Simulation summary

According to MS1, orthorhombic In3Se (Imm2, #44) has an electronic DOS in a window of about ±0.2 eV centered on the Fermi energy of 0.320 states/eV per atom and a ⟨vF⟩ of 9.059 10⁵ m/s. At the PBEsol+SOC level, monoclinic YIn4 (P2_1/m, #11) shows an electronic DOS in a window of about ±0.2 eV centered on the Fermi energy of 0.418 states/eV per atom. At the r2SCAN meta-GGA level, hexagonal ZrCu2Sn (P6_3/mmc, #194) (-3.6% biaxial strain in the (0001) plane, other dimensions held) shows an electronic DOS in a window of about ±0.2 eV centered on the Fermi energy of 0.150 states/eV per atom, an energy relative to the unstrained structure of 52.12 meV atom⁻¹ and an average in-plane normal stress (+ tensile, − compressive) of -14.72 GPa. According to LDA+SOC, orthorhombic Al3S4 (Cmmm, #65) has an electronic DOS in a window of about ±0.2 eV centered on the Fermi energy of 0.137 states/eV per atom. In the lab, unstrained Ni3Fe (Pm-3m) shows an ordered moment of 2.75 μB (for Fe, neutron diffraction). According to PBEsol+SOC, L12 Ni3Fe (+3% biaxial strain in the (111) plane) has an electronic DOS in a window of about ±0.2 eV centered on the Fermi energy of 0.777 states/eV per atom, a maximum local spin moment of 2.910 μ_B and a maximum on-site orbital magnetic moment (absolute value) of 0.059 μ_B. According to GGA-PBEsol, tetragonal La2Ru3CoPb4 (P-4m2, #115) has an electronic DOS in a window of about ±0.2 eV centered on the Fermi energy of 0.653 states/eV per atom, a Voigt–Reuss–Hill shear modulus of 21.63 GPa, a Hill-averaged Young's modulus of 60.32 GPa, an elastic tensor component C11 of 110.2 GPa, an elastic tensor component C12 of 89.07 GPa and an elastic tensor component C13 of 78.52 GPa. At the v2-sregTM level, hexagonal WNi3 (P6_3/mmc, #194) (+2.4% biaxial strain in the (11-20) plane) shows an electronic DOS in a window of about ±0.2 eV centered on the Fermi energy of 0.912 states/eV per atom. At the HSE06 hybrid DFT level, monoclinic AuSbSe (C2/m, #12) shows an electronic DOS in a window of about ±0.2 eV centered on the Fermi energy of 0.151 states/eV per atom. According to MN15-L, monoclinic Ge3Si4C3 (Cm, #8) (at 8 GPa) (remark: doubtful: the cell's symmetry or starting geometry may have kept it from a lower structure) has an electronic DOS in a window of about ±0.2 eV centered on the Fermi energy of 0.131 states/eV per atom. At the TM level, hexagonal SrNbB4 (P6/mmm, #191) shows an electronic DOS in a window of about ±0.2 eV centered on the Fermi energy of 0.302 states/eV per atom. At the r2SCAN meta-GGA level, monoclinic MnCo2Pt5Ni2 (P2/m, #10) shows an electronic DOS in a window of about ±0.2 eV centered on the Fermi energy of 0.718 states/eV per atom, a spin polarisation of the electronic states near the Fermi level of -52.29 % and a maximum local spin moment of 4.027 μ_B. According to DFT-LDA, C40 tantalum disilicide (+1.5% biaxial strain in the (0001) plane) has an electronic DOS in a window of about ±0.2 eV centered on the Fermi energy of 0.345 states/eV per atom. According to HSE06 hybrid DFT, cubic YRh3B (Pm-3m, #221) (on the lattice of ScRh3B) has an electronic DOS in a window of about ±0.2 eV centered on the Fermi energy of 0.491 states/eV per atom. According to r2SCAN meta-GGA, Hf3In2 (R-3m) (at 2 GPa) has an electronic DOS in a window of about ±0.2 eV centered on the Fermi energy of 0.867 states/eV per atom. According to r2SCAN meta-GGA, tetragonal BaLaTi2O6 (P4/mmm, #123) has an electronic DOS in a window of about ±0.2 eV centered on the Fermi energy of 0.273 states/eV per atom. At the HSE06 hybrid DFT level, tetragonal Co5PbGe (P4/mmm, #123) (remark: doubtful: the cell isn't fully relaxed) shows an electronic DOS in a window of about ±0.2 eV centered on the Fermi energy of 0.383 states/eV per atom, a spin polarisation of the electronic states near the Fermi level of -33.80 % and a maximum local spin moment of 2.240 μ_B.